Crystal  Symmetry  System  Functional  Remark  Result  measured
(0 0 1)-oriented Au3Y surface  Pmmn, #59  film thickness 15.3 Å  PBEsol  -  mean nearest-neighbour (NN) spacing 2.884 angstrom; film thickness (nucleus to nucleus) 13.20 angstrom; min. internuclear distance 2.836 angstrom  -
Ag9Au2Pt16  Imm2, #44  dopants on nearby sites  PBEsol  -  mean density of states in a window of roughly ±0.4 eV centred on E_F 0.929 states/eV per atom; pair interaction energy E_int (negative values indicate attraction) -0.037 eV  -
CrTi3N4  R-3m, #166  -  PBEsol  -  lattice parameter a 2.973 angstrom; cell length c 28.41 angstrom; theoretical density 5.766 g/cm3; mean nearest-neighbour (NN) spacing 2.078 angstrom; min. internuclear distance 2.044 angstrom  -
NiTaSi  F-43m, #216  -  mBEEF  -  mean density of states in a window of roughly ±0.4 eV centred on E_F 0.728 states/eV per atom  -
HfAg2Fr2Se4  C2, #5  Au replacing Ag (Au(Ag)) (site 1 of 2), 1/8 substitution  r²SCAN  -  lattice parameter a 6.326 angstrom; b-axis length 14.71 angstrom; cell length c 6.359 angstrom; mean dopant-site bond length (CN = 4) 2.670 angstrom; relative change in volume per atom -0.440 %  -
(1 0 0)-oriented CuAu2Ca2 surface  Immm, #71  film thickness 8.4 Å  PBEsol  -  work function Φ 3.34 eV  -
(0 1 0)-oriented Ga4Sc2La surface  Immm, #71  film thickness 8.3 Å  SG4  -  computed bandgap energy 0.00 eV  -
Al3N2As  P6_3mc, #186  neutral missing Al atom (v(Al)) (next to 1 N), 48-atom supercell, referenced to the pure elements  r2SCAN+SOC  -  E_form -1.32 eV  -
YVO3  Pnma  -  MGGAC  -  maximum site-projected spin moment 1.853 μB  ordered moment 1.72 μB (low-temperature perovskite phase (below 75 K), single crystal, for V, neutron diffraction magnetic refinement)
Y8GeSe3S3  R-3m, #166  neutral missing Y atom (v(Y)) (5-fold site), 30-atom supercell, referenced to the pure elements  HSE06  doubtful: it includes the strain energy of another functional's geometry  E_form 2.34 eV  -
SrCF  C2/m  -  LDA  -  Debye temperature from elastic wave velocities 324.7 K  -
(1 0 0)-oriented ordered Mg0.5Zn0.5O surface  Pmma, #51  film thickness 6.4 Å  GW (G0W0@r2SCAN)  -  computed bandgap energy 4.90 eV  Mg0.5Zn0.5O (alloy): band gap 4.5 eV (film, metastable solid solution)
(1 1 0)-oriented MoW2Nb surface  F-43m, #216  film thickness 4.5 Å  r2SCAN+SOC  -  computed bandgap energy 0.00 eV  -
Sr5InGe2  Fmmm  neutral Ge-on-In antisite, 32-atom cell, from the pure elements  r2SCAN+D3(BJ)-ATM  -  E_form -0.46 eV  -
WAs2  C2/m  -  r²SCAN  -  lattice parameter a 9.075 angstrom; b-axis length 3.349 angstrom; cell length c 7.710 angstrom  a = 9.085, b = 3.318, c = 7.69 Å (powder, X-ray diffraction, on the paper's own axes)
Hg2K2SO3Cl4  P2_1/m, #11  In replacing Hg (In(Hg)) (next to 2 Cl), 1/4 substitution  r2SCAN+D4  -  ΔE_sub -0.53 eV  -